Simulation summary

SiGe (Fmmm) was studied in PBEsol (remark: without LO-TO splitting), where its maximum zone-center phonon frequency (no LO-TO splitting) equals 481 1/cm. In the lab, Si0.5Ge0.5 (diamond-type random alloy, Fd-3m) shows a highest zone-centre phonon of 490 cm⁻¹ (film, 300 K, Raman scattering).

Within PBE, AgAl3 (#12) is found to have a cell length a of 9.528 Å, a lattice constant b of 2.895 Å, a c lattice constant of 4.960 Å, a ρ of 4.651 g/cm³, a mean nearest-neighbour (NN) spacing of 2.853 Å and a conventional unit-cell parameter β of 99.83 deg.

Within PBE+D3(BJ), ordered W0.5Mo0.5Se2 (#187) is found to have a calculated direct band gap of 1.330 eV. In experiments on W0.5Mo0.5Se2 (alloy, P63/mmc), the smallest direct gap is 1.6 eV (80 K, reflectance).

Within HSE06, Pb2MnHgO4 (#123) is found to have a calculated band-gap energy of 1.3 eV.

ordered Ge0.5Si2Sn0.5C2 (#44) ((001) in-plane biaxial strain of -3%) was studied in PET-OMat-S (machine-learned potential), where its volume per atom equals 13 Å3/atom.

Within PBEsol, HfSnO4 (#123) is found to have a ρ of 9.262 g/cm³, a mean nearest-neighbour (NN) spacing of 2.187 Å, a cell length a of 3.578 Å, a c lattice constant of 5.059 Å and an average Sn-site bond length (8 nearest neighbors) of 2.197 Å.

A sheet of BiSbTe3 was studied in PBEsol+D3(BJ), where its E_vac − E_VBM equals 5.0 eV.

Cd3S2Se (#156) was studied in r²SCAN, where its volume per atom equals 27 Å3/atom.

Ge5C (P3m1) was studied in optB86b-vdW, where its density of states N(E) averaged over approximately E_F ± 0.2 eV equals 0.084 states/eV per atom.

TaNbMo3 (#8) was studied in PET-MAD-S 1.6 (machine-learned potential), where its G_VRH equals 79.45 GPa, its isotropic Young's modulus in the Voigt–Reuss–Hill (VRH) scheme equals 206.0 GPa, its ν_H equals 0.296, its aggregate compressional wave velocity V_P equals 4.943 km s⁻¹, its transverse elastic wave velocity in the polycrystal equals 2.659 km s⁻¹ and its elastic-constant Debye temperature T_D equals 346.4 K.

YLuSi2O7 (#5) ([001] axis strained uniaxially by +2%) was studied in PBEsol, where its longest Si bond length in the first coordination shell equals 1.646 Å and its average transverse strain equals -0.662 %.

Within GFN1-xTB (tight binding), gamma-Si3N4 (Fd-3m) (+0.8% biaxial strain in the (110) plane) is found to have a volume per atom of 9 Å3/atom. Measurements on unstrained Si3N4 (P63/m) find a volume of 10.42 Å³/atom (diffraction).